Simulation summary

Ag1 As1 Sr1 (space group I41md) by PET-MAD-S 1.6 (machine-learned potential) -> volume 25.5 Å³/atom [measured: Ag1 As1 Sr1 (P63/mmc): volume = 24.55 Å³/atom (diffraction)]
PbGe4 (space group R-3m) by DFT (PBEsol) -> volume 25.6 Å³/atom
Pt4 Si5 V1 (space group P3m1), +2.4% biaxial strain in the (0001) plane by SCAN+rVV10 -> volume 16.2 Å³/atom
rock-salt tantalum nitride by DFT (PBEsol) -> volume 10.5 Å³/atom [measured: TaN (P6/mmm): volume = 11.31 Å³/atom (diffraction)]
gold(III) chloride (space group P21/c), +1.5% biaxial strain in the (001) plane by r2SCAN+D3(BJ) -> volume 26.3 Å³/atom [measured: unstrained AuCl3 (P21/c): volume = 26.81 Å³/atom (diffraction)]
Ge1 Ni1 Si1 Zr2 (space group C2/m) by DFT (PBEsol) -> volume 16.1 Å³/atom
InTa3Bi5 (space group P6/mmm), -1% biaxial strain in the (10-10) plane by DFT (PBEsol) -> volume 27.5 Å³/atom
As1 Ge1 P1 Sn1 Zn1 (space group P1) by DFT (r2SCAN) -> volume 22.0 Å³/atom